Computed values

crystal	space group	case	lab value	theory	remark	result
Li2 O4 W1	No. 227	-	-	GGA-PBEsol	-	cell parameter a 8.437 Å
Ru2Sb2TeS	P21	-	-	PET-OMat-S (machine-learned potential)	-	Hill-averaged shear modulus G_H 74.09 GPa; Hill Young's modulus E_H 183.6 GPa; Poisson's ratio ν_H in the Hill approximation 0.239; longitudinal wave speed c_L in a polycrystal 5.174 km s⁻¹; polycrystalline transverse sound velocity 3.029 km s⁻¹; Debye temperature from elastic wave velocities 363.9 K
ScVB2	Pmn21	-	-	GGA-PBEsol	-	cell parameter a 3.055 Å; length of lattice vector b 6.231 Å; cell length c 4.504 Å; mass density 4.551 g cm⁻³; average nearest-neighbor distance ⟨d_NN⟩ 2.063 Å; min. internuclear distance 1.801 Å
Au1 V1 Zn2 (1 1 0) surface	No. 123	3.9 Å film	-	GGA-PBEsol	-	work function Φ 4.5 eV
S1 Se3 Sn2	No. 11	-	-	PET-OMat-S+D3(BJ) (machine-learned potential)	without LO-TO splitting	highest Γ-point phonon frequency 287 cm^-1
antiperovskite La3InN	No. 221	-	-	r2SCAN+rVV10	-	electronic density of states near the Fermi level (within about 0.4 eV) 0.479 states/eV per atom
Al3 Eu1 Pt1	No. 42	-	-	GGA-PBEsol	-	net spin moment 1.4 μ_B/atom
Hf1 Se1 Te1	-	atomically thin sheet	-	GGA-PBE	-	work function Φ 4.7 eV
ZnSiP2	P3m1	(11-20) surface, 3.7 Å film	-	GGA-PBEsol	-	ionization potential (IP) 5.8 eV
GeS	R3m	(11-20) surface, 7.5 Å film	bulk GeS (Pnma): smallest direct gap 1.6 eV (single crystal, room-temperature absorption)	RPBE	doubtful: the cells may differ in a second way, such as a distortion that only some of them made, so their differences needn't come from the stated change	calculated E_g^dir 1.008 eV
LaIrP	I41md	Se substituting for P, 1 in 10	-	GGA-PBEsol	-	substitution energy 0.2 eV
Al1 As6 Ga5	No. 156	point defect Al_As (q = 0) (site 2 of 6), 36-atom cell, from the pure elements	-	GGA-PBEsol	doubtful: it includes the strain energy of another functional's geometry	ΔE_f 2.4 eV